Calculated properties

PBE0 predicts that CdIn2Se4 (P-42m) has a theoretical smallest direct gap of 2.471 eV. In experiments on it, the smallest direct gap is 1.64 eV (α, optical absorption).

DFT (PBE) predicts that MnFeCo2 (P2/m) has a lattice constant a of 2.476 Å, a lattice constant b of 4.020 Å, a lattice constant c of 4.710 Å, a density of 8.208 g/cm³, a mean distance to the nearest neighbour of 2.454 Å and a β of the conventional cell of 99.31 °.

DFT (PBE) predicts that TaWN2 (Pmm2) (+1.5% biaxial strain in the (100) plane) has a longest distance from W to its first shell of neighbours of 2.230 Å and a strain normal to the (100) plane of -0.797 %.

PET-OMAD-S (machine-learned potential) gives GaIn2P2As (P3m1, trigonal) a volume of 24.5 Å³ per atom.

GW (G0W0@PBE) gives HfTiO4 (P-4m2, tetragonal) a theoretical band gap of 3.93 eV. Experiment gives HfTiO4 (orthorhombic, Pbcn) an optical gap of 3.42 eV (nanostructure, nanocrystalline sputtered film, allowed indirect transition, optical transmission).

DFT (PBE) gives Pb2ZrRuO6 (P4/mmm, tetragonal) a formation energy of -1.81 eV per atom.

DFT (PBEsol) gives cubic GeSe a volume of 21.5 Å³ per atom. As measured, GeSe (Pnma) has a volume of 22.57 Å³/atom (diffraction).

DFT (PBE) predicts that LaMnAl2 (P4/mmm, tetragonal) (remark: doubtful: it includes the strain energy of another functional's geometry) has a formation energy of -0.15 eV per atom.

DFT (PBE) predicts that Ta2Nb3C5 (R-3m, rhombohedral) (-1% biaxial strain in the (0001) plane) has a strain normal to the (0001) plane of 0.739 %.

DFT (LDA) predicts that Li2Nb3S6Te (Amm2, orthorhombic) has a density of states within about 0.4 eV of the Fermi level of 0.331 states/eV per atom.

HSE06@PBE predicts that PbCd5Se6 (P3m1, trigonal) (+2.4% biaxial strain in the (0001) plane, other dimensions held) has a theoretical band gap of 1.21 eV.

GFN1-xTB (tight binding) gives SnSi5N8 (Pm, monoclinic) a longitudinal speed of sound in a polycrystal of 8.024 km/s, a transverse speed of sound in a polycrystal of 4.392 km/s and an elastic Debye temperature of 644.8 K.

MACE-MPA-0 (machine-learned potential) predicts that Sn3HfO8 (R-3, rhombohedral) has a volume of 11.5 Å³ per atom.

DFT (PBE) gives ScAlN2 (C2/m, monoclinic) a density of 3.532 g/cm³, a mean distance to the nearest neighbour of 1.980 Å, a lattice constant a of 10.61 Å, a lattice constant b of 3.487 Å, a lattice constant c of 6.207 Å and a β of the conventional cell of 125.1 °.

DFT (PBEsol) predicts that Ti3VO6 (Pm) (+2% uniaxial strain along [010], other dimensions held) has a density of states within about 0.2 eV of the Fermi level of 0.451 states/eV per atom, a spin polarisation near the Fermi level of -2.99 %, a largest spin moment on one atom of 0.261 μB, an energy relative to the unstrained cell of 3.890 meV/atom and a uniaxial stress, positive in tension of 6.233 GPa.

DFT (PBE) gives NaFeAs (P4/nmm, tetragonal) (-1.2% biaxial strain in the (001) plane) a density of states within about 0.2 eV of the Fermi level of 0.525 states/eV per atom.